Benchmark for C2F6Hg2O6S2 (P-1)

### Volume
| source | value | notes |
|---|---|---|
| SevenNet-0+D3(BJ) (machine-learned potential) | 15.23 Å³/atom | calculated |
| r2SCAN+D3(BJ) | 14.49 Å³/atom | calculated |
| rVV10 | 14.6 Å³/atom | calculated |
| HSE06+D3(BJ) | 15.29 Å³/atom | calculated |
| LDA | 13.53 Å³/atom | calculated |
| measured | 15.53 Å³/atom | diffraction |